First-principles data

CaNb2O6 (calcium metaniobate) [C2/m, monoclinic], +1% biaxial strain in the (001) plane; r²SCAN; mean atomic volume: 13.9 Å³/atom; vs experiment: unstrained CaNb2O6 (Pbcn): volume = 12.41 Å³/atom (diffraction)
1T-hafnium disulfide, at 4 GPa; LDA; mean atomic volume: 19.1 Å³/atom